Simulation summary

Calculations on gallium-site cadmium in Ga2Al3N5 (gallium aluminum nitride) [#44] (1/10 substitution) with DFT-HSE06 (remark: doubtful: the cell isn't fully relaxed) yield a calculated widest gap near the Fermi level of 3.057 eV, a calculated gap between filled and empty levels of 0.775 eV, a net spin moment of the cell of 1 μB and a largest spin moment on one atom of 0.353 μB. As measured, Al0.6Ga0.4N (alloy, wurtzite, P63mc) has a band gap of 4.72 eV (film, 295 K, optical transmission).
With SCAN0, we obtain for a neutral native selenium interstitial in Zn5S2SeTe2 [#8] (simulation box of 30 atoms) a calculated widest gap near the Fermi level of 2.991 eV and a calculated gap between filled and empty levels of 2.991 eV.
Calculations on SrYCuS3 [Cmcm] with r²SCAN+D3(BJ)-ATM yield a calculated widest gap near the Fermi level of 1.542 eV and a calculated gap between filled and empty levels of 1.542 eV.
With TASK, we obtain for bismuth-site silver in Ba2BiTaO6 (barium bismuth tantalum oxide) [#148] (1/4 substitution) (remark: doubtful: the moment doesn't fit the electron count, so bands are partly filled on this k-mesh) a calculated widest gap near the Fermi level of 3.328 eV and a calculated gap between filled and empty levels of 0.000 eV. When Ba2BiTaO6 (R-3) is measured, the band gap is 3.2 eV (film, 40 nm, optical absorption).
Calculations on zinc-site silver in Be3ZnSe4 (beryllium zinc selenide) [#215] (1/8 substitution) with PBEsol+U yield a calculated widest gap near the Fermi level of 2.393 eV and a calculated gap between filled and empty levels of 0.000 eV.
Calculations on RbKMgCl4 [I4mm] with DFT-HSE06 yield a calculated widest gap near the Fermi level of 6.169 eV and a calculated gap between filled and empty levels of 6.169 eV.
Calculations on Ga2Al5N7 (gallium aluminum nitride) [#44] with DFT-HSE06 yield a calculated widest gap near the Fermi level of 4.353 eV and a calculated gap between filled and empty levels of 4.353 eV.
Calculations on Ba2ZnO3 [C2/c] with DFT-HSE06 yield a calculated widest gap near the Fermi level of 4.417 eV and a calculated gap between filled and empty levels of 4.417 eV.
With DFT-PBEsol, we obtain for oxygen-site selenium in antiperovskite Rb3AuO (1/7 substitution) a calculated widest gap near the Fermi level of 0.527 eV and a calculated gap between filled and empty levels of 0.527 eV.
Calculations on N substituting for S in BaIn2S2Se2 [Cccm] (1 in 8) with DFT-PBEsol (remark: doubtful) yield a calculated widest gap near the Fermi level of 1.460 eV.
Calculations on Mn substituting for Mg in orthorhombic MgSiN2 [Pna21] (1 in 8) with DFT-HSE06 yield a calculated widest gap near the Fermi level of 4.602 eV, a calculated gap between filled and empty levels of 4.602 eV, a net spin moment of the cell of 5 μB and a largest spin moment on one atom of 4.225 μB. Experimentally, undoped MgSiN2 (Pna21) has a band gap of 5.6 eV (X-ray emission and absorption).
With MS2, we obtain for ScVO4 [Cmcm] a calculated widest gap near the Fermi level of 3.477 eV and a calculated gap between filled and empty levels of 3.477 eV. In experiments on ScVO4 (I41/amd), the optical gap is 3.49 eV (77 K, lowest band of the luminescence excitation spectrum).